IrSn4 (P3121): calculated and measured properties

Lattice constant a: calculated: r²SCAN 6.852 Å | measured: 6.791 Å (single crystal, single-crystal X-ray diffraction); 6.802 Å (single crystal, 300 K, X-ray diffraction)
Lattice constant c: calculated: r²SCAN 8.612 Å | measured: 8.577 Å (single crystal, 300 K, X-ray diffraction)
Debye temperature: calculated: PBEsol 248.3 K; r²SCAN 261.5 K; PET-OMat-S (machine-learned potential) 213.5 K | measured: 255 K (single crystal, calorimetric, low-temperature specific heat)